Formula & Space group & Case & Method & Result & observed \\
\hline
PtSTe & P3m1 & - & DFT-PBE & average DOS within approximately ±0.4 eV of the Fermi level 0.279 states/eV per atom & - \\
wurtzite ZnO & P63mc & (10-10) surface, 8.4 Å film & DFT (LDA) & ionization potential 6.20 eV & ionisation energy 8 eV ((10-10) face) \\
GeHf$_2$O$_8$Si & I-4, #82 & Hf-site Nb (Nb$_{Hf}$) (site 2 of 2), 1 out of 4 & mBJ & M$_{tot}$ per cell 1 μ_B; largest local spin magnetic moment μ$_{spin}$ 0.861 μ_B & - \\
AsIn$_4$P$_2$Sb(0 1 0) slab & Cm, #8 & 10.9 Å slab & DFT-PBE & E$_{surf}$ 0.44 J/m² & - \\